DFT results

B2 CoAl (Pm-3m, no. 221)
functional: r²SCAN
mean atomic volume: 11 Å^3/atom

TiTaGe2 (P4/mmm)
functional: r²SCAN
mean atomic volume: 18 Å^3/atom

galena (PbS)
functional: GGA-PBEsol
average lattice thermal conductivity at 300 K: 2.089 W m-1 K-1
isotropic average of the lattice thermal conductivity tensor at 300 K in the absence of isotopic disorder: 2.091 W m-1 K-1
observed: thermal conductivity 2.9 W/(m K) (300 K)

rhombohedral Al4C3 (R-3m)
functional: GGA-PBEsol
formation energy per atom: -0.1 eV per atom
observed: formation enthalpy -50 kcal/mol, or -0.31 eV/atom

ZrW2 (Fd-3m, no. 227)
functional: GGA-PBEsol
electron-phonon resistivity at 300 K: 11 μΩ·cm

AlB2-type VB2 (P6/mmm)
functional: PET-OMAD-S (machine-learned potential)
single-crystal elastic constant C44: 234.8 GPa
isotropic Poisson ratio (VRH): 0.176
aggregate compressional wave velocity VP: 10.65 km s⁻¹
S-wave velocity of the polycrystalline material: 6.683 km s⁻¹
Debye temperature (elastic): 1111 K
observed: Debye temperature 693 K (calorimetric, low temperature, acoustic modes only convention, low-temperature heat capacity)

CaPb2P2 (P-3m1, no. 164), on the lattice of CaCd2P2
functional: GGA-PBEsol
N(E) within ~0.2 eV of EF: 0.316 states/eV per atom

TiRhAl2 (P3m1)
functional: GGA-PBEsol
single-crystal elastic constant C13: 100.7 GPa
single-crystal elastic constant C33: 251.3 GPa
single-crystal elastic constant C44: 64.39 GPa
free-carrier plasma energy averaged over all directions: 3.709 eV
Drude ħω_p (ab-plane component): 3.938 eV
intraband plasma frequency ωp (E ∥ c): 3.203 eV

rock-salt SrS (Fm-3m), +1.5% biaxial strain in the (111) plane
functional: r²SCAN
mean atomic volume: 28 Å^3/atom
observed: unstrained SrS (Fm-3m): volume 27.26 Å³/atom (diffraction)

InAl2P2As (I-4m2, no. 119)
functional: PET-OMAD-S (machine-learned potential)
formation energy per atom: -0.4 eV per atom

Al2BAs3 (P3m1, no. 156)
functional: GGA-PBEsol
crystal density: 4.042 g/cc
mean nearest-neighbour (NN) spacing: 2.267 Å
lattice parameter a: 3.801 Å
c-axis lattice parameter: 9.509 Å
d_avg (As site to first-shell neighbours): 2.334 Å

Zn2STe (P3m1), at 0.5 GPa
functional: GGA-PBEsol
remark: doubtful
lattice thermal conductivity κL along c at 300 K: 7.659 W m-1 K-1